* Sr2RuSnO6 in No. 87, +3% [110] uniaxial strain: MACE-MPA-0 (machine-learned potential) atomic volume 13.4 Å³ per atom
* ordered AlSb0.25As0.75 in No. 215, -0.75% (001) biaxial strain: GFN1-xTB (tight binding) atomic volume 22.5 Å³ per atom
* Co7Cu3 in No. 38, -2% [010] uniaxial strain: PET-OMat-S (machine-learned potential) atomic volume 11.0 Å³ per atom
* WTaSTe3 in P3m1, at 2 GPa: rev-vdW-DF2 atomic volume 23.0 Å³ per atom
* SnZnSeTe in No. 6: r²SCAN atomic volume 30.5 Å³ per atom
* Cs2KInI6 in No. 225, -1.2% (001) biaxial strain: GGA-PBE atomic volume 47.2 Å³ per atom
* Zr2CoCu in No. 6, -1.5% [001] uniaxial strain: GGA-PBEsol atomic volume 16.4 Å³ per atom
* Li2TaSbO6 in No. 83: PET-OMAD-S (machine-learned potential) atomic volume 11.3 Å³ per atom
* NaFeP2S7 in No. 5: PET-OMat-S (machine-learned potential) atomic volume 24.7 Å³ per atom
* GeSc2SeTe3 in No. 44: r²SCAN atomic volume 28.0 Å³ per atom
* ZrReS3Te in P3m1: DFT-LDA atomic volume 20.1 Å³ per atom
* ordered PdNiSi0.5Ge1.5 in No. 6, +1.2% (001) biaxial strain: GGA-PBEsol atomic volume 14.5 Å³ per atom
* rhombohedral Sb in R-3m, +0.5% uniaxial strain along [11-20]: GGA-PBE atomic volume 32.8 Å³ per atom [measured: unstrained Sb (R-3m): volume = 30.20 Å³/atom (diffraction)]
* ordered Zr0.5Ti0.5Ge2O6 in No. 5: GGA-PBE atomic volume 14.1 Å³ per atom
* MgTaNbO6 in No. 113, -3% (100) biaxial strain: GGA-PBEsol atomic volume 11.1 Å³ per atom
* ordered MoS0.5Se1.5 in No. 156: GFN1-xTB (tight binding) (remark: doubtful: it relaxed to a cell whose proportions differ from the given one's by over 8%) atomic volume 19.6 Å³ per atom